Simulation summary

| crystal | symmetry | case | expt. | theory | remark | result |
|---|---|---|---|---|---|---|
| tetragonal LaMnNP | P4/nmm | (001)-plane biaxial strain: -1.5% | - | DFT-HSE06 | - | net magnetic moment 0.5 μB per atom |
| triclinic C₆H₁₆O₁₄ | P1̄ | (001)-plane biaxial strain: -1% | unstrained C6H16O14 (P-1): volume 7.50 Å³/atom (295 K, diffraction) | r2SCAN+D3(BJ) | - | volume 7 Å³ per atom |
| Be2SSe | I-42d | -1% biaxial strain in the (100) plane | - | GLLB-SC | doubtful | mean electron effective mass 0.36 electron masses |
| tetragonal barium lithium oxide (BaLi₂O₂) | I4₁/amd | - | - | DFT-r2SCAN | - | density 3.842 g/cm³; mean distance to the nearest neighbour 1.978 Å; lattice constant a 5.580 Å; lattice constant c 10.17 Å; mean distance from the Li site to its 2 nearest neighbours 1.806 Å |
| hexagonal magnesium indium nitride (Mg₃InN₃) | P6₃/mmc | - | - | DFT-HSE06 | - | mean electron effective mass 0.75 electron masses |
| monoclinic lutetium titanium carbide (LuTi₃C₃) | Cc | - | - | SevenNet-l3i5 (machine-learned potential) | - | bulk modulus 166 GPa |
| orthorhombic Al₄GaNP₄ | Imm2 | +2% uniaxial deformation along [001] | - | DFT-PBEsol | - | mean electron effective mass 0.18 electron masses |
| rhombohedral SnSi₇C₃Ge₅ | R3m | - | - | SCAN+rVV10 | - | calculated band gap 0.0 eV |
| trigonal Hf₂N₂Se | P3̄m1 | - | - | DFT-PBEsol | - | formation energy -1.7 eV per atom |
| α-CdP₂ | - | pressurized to 4 GPa | - | vdW-DF-cx | - | mean electron effective mass 0.48 electron masses |
| rhombohedral rubidium neodymium sulfide (RbNdS₂) | R3̄m | shear strain of +4.5% between the [0001] and [112̄0] directions | - | DFT-PBEsol | - | mean distance to the nearest neighbour 2.898 Å; shortest distance from Nd to its first shell of neighbours 2.787 Å; longest distance from Nd to its first shell of neighbours 2.819 Å |
| cubic intermetallic NiCu | Pm3̄m | - | - | DFT-PBEsol | - | density of states within about 0.2 eV of the Fermi level 1.665 states/eV per atom; mean Fermi velocity 1.793 10⁵ m/s; spin polarisation near the Fermi level -39.17 %; largest spin moment on one atom 0.166 μB |
| Mg3Zn3S2Se4 | P3m1 | - | - | DFT (LDA) | - | formation energy -1.0 eV per atom |
| monoclinic strontium molybdenum oxide (Sr₃MoO₆) | P2₁/c | pressurized to 4 GPa | - | DFT-r2SCAN | - | longest distance from O to its first shell of neighbours 1.934 Å; change in volume -3.138 % |
| orthorhombic intermetallic Nb₂WMo₄ | Fmm2 | +1.2% uniaxial deformation along [010] | - | DFT-PBEsol | - | density of states within about 0.2 eV of the Fermi level 0.546 states/eV per atom; energy relative to the unstrained cell 1.694 meV/atom; uniaxial stress, positive in tension 2.985 GPa |
| hexagonal intermetallic Co₃Ni | P6₃/mmc | pressurized to 8 GPa | - | vdW-DF-cx | doubtful: it includes the strain energy of another functional's geometry | enthalpy relative to the P-6m2 structure -19.86 meV/atom |